{"compound": "L12 Ni₃In", "system": "[110] axis strained uniaxially by +2%", "method": "r²SCAN+rVV10", "V/N [Å³/atom]": 12.6}
{"compound": "MoP2", "space_group": "C2/m", "system": "-3% biaxial strain in the (001) plane", "method": "WC", "V/N [Å³/atom]": 13.9}
{"compound": "PdSnTe₂", "space_group": "R3̄m, #166", "method": "WC", "V/N [Å³/atom]": 25.4}
{"compound": "SiC (carborundum)", "space_group": "P3m1, #156", "system": "(112̄0) in-plane biaxial strain of +1.5%", "method": "GGA-PBEsol", "V/N [Å³/atom]": 10.6, "experiment": "unstrained SiC (R3m): volume 10.35 Å³/atom (diffraction)"}
{"compound": "CsMg₄PAs₂", "space_group": "P4/mmm, #123", "system": "(100) in-plane biaxial strain of +2%", "method": "HSE", "V/N [Å³/atom]": 27.3}
{"compound": "GeSi₅", "space_group": "P3m1, #156", "system": "(0001) in-plane biaxial strain of -2.25%", "method": "Tersoff (force field)", "V/N [Å³/atom]": 19.8}
{"compound": "InGa₃AsSb₃", "space_group": "R3m, #160", "method": "PET-OMat-S (machine-learned potential)", "V/N [Å³/atom]": 30.1}
{"compound": "NaCuGaBO₄", "space_group": "I4̄, #82", "method": "GGA-PBEsol", "V/N [Å³/atom]": 10.0}
{"compound": "TiAuZnSi", "space_group": "Pmmm, #47", "method": "PET-OMAD-S (machine-learned potential)", "V/N [Å³/atom]": 14.8}
{"compound": "LaIr₂Zn₂B", "space_group": "P4/mmm, #123", "method": "LAK", "V/N [Å³/atom]": 17.0}
{"compound": "WZrS2Se2", "space_group": "P3m1", "method": "r²SCAN+rVV10", "V/N [Å³/atom]": 21.5}
{"compound": "Ti₃RhNi₂", "space_group": "P4/mmm, #123", "method": "SevenNet-l3i5 (machine-learned potential)", "V/N [Å³/atom]": 14.2}
{"compound": "In₄NP₃", "space_group": "Amm2, #38", "method": "GFN1-xTB (tight binding)", "V/N [Å³/atom]": 24.4}
{"compound": "Ca2ZnCd3Ga2Al2", "space_group": "C2", "method": "N12", "V/N [Å³/atom]": 20.9}
{"compound": "InTe", "space_group": "Fm-3m", "system": "-2.4% biaxial strain in the (111) plane", "method": "GGA-PBEsol", "V/N [Å³/atom]": 28.6, "experiment": "unstrained InTe (Fm-3m): volume 29.22 Å³/atom (diffraction)"}
{"compound": "LiZnPO4", "space_group": "I-4", "method": "r²SCAN", "V/N [Å³/atom]": 11.8, "experiment": "LiZnPO4 (Cc): volume 12.02 Å³/atom (diffraction)"}
{"compound": "Zr₂SnS₂Se₄", "space_group": "P3m1, #156", "system": "[112̄0] axis strained uniaxially by +2.4%", "method": "rVV10", "V/N [Å³/atom]": 25.6}
{"compound": "Si₂MoVN₄", "space_group": "P3m1, #156", "method": "MACE-MPA-0 (machine-learned potential)", "V/N [Å³/atom]": 10.4}
{"compound": "Ga₂AlN₂P", "space_group": "Imm2, #44", "system": "(001) in-plane biaxial strain of +2.4%", "method": "PET-MAD-S 1.6 (machine-learned potential)", "V/N [Å³/atom]": 14.0}
{"compound": "Li2CrO2", "space_group": "P-3m1", "method": "PBEsol+U", "remark": "not the ground state", "V/N [Å³/atom]": 12.8}
{"compound": "half-Heusler LiMgP", "space_group": "F4̄3m, #216", "method": "LDA", "V/N [Å³/atom]": 17.2}
{"compound": "zinc gallium oxide spinel", "system": "[110] axis strained uniaxially by -1.5%", "method": "HSE", "V/N [Å³/atom]": 10.3}
{"compound": "Ca₃CdO₄", "space_group": "Cmmm, #65", "method": "r²SCAN", "V/N [Å³/atom]": 13.5}
{"compound": "HgPb₂Br₄", "space_group": "C2/m, #12", "method": "GGA-PBEsol", "V/N [Å³/atom]": 36.6}
{"compound": "AlAsS₃Se", "space_group": "P1, #1", "method": "r²SCAN", "V/N [Å³/atom]": 25.3}
{"compound": "CsSnGaF6", "space_group": "P1", "system": "-3.6% uniaxial strain along [001]", "method": "LDA", "V/N [Å³/atom]": 16.5}
{"compound": "GaAlB₃N₅", "space_group": "R3m, #160", "system": "(0001) in-plane biaxial strain of +1.5%", "method": "LDA", "V/N [Å³/atom]": 7.9}
{"compound": "MgCd3Se4", "space_group": "P-43m", "method": "MACE-MPA-0 (machine-learned potential)", "V/N [Å³/atom]": 29.4}
{"compound": "Pd₅In₇", "space_group": "I4mm, #107", "method": "r²SCAN", "V/N [Å³/atom]": 20.5}
{"compound": "Pb₂MgSnTe₄", "space_group": "R3m, #160", "system": "(112̄0) in-plane biaxial strain of -1%", "method": "CHGNet 0.3.0 (machine-learned potential)", "V/N [Å³/atom]": 32.6}
{"compound": "RbLi₂SeCl", "space_group": "I4mm, #107", "method": "SCAN+rVV10", "remark": "doubtful: the cell isn't fully relaxed", "V/N [Å³/atom]": 23.4}
{"compound": "La5YAu4In2", "space_group": "I4mm", "method": "HSE", "V/N [Å³/atom]": 27.7}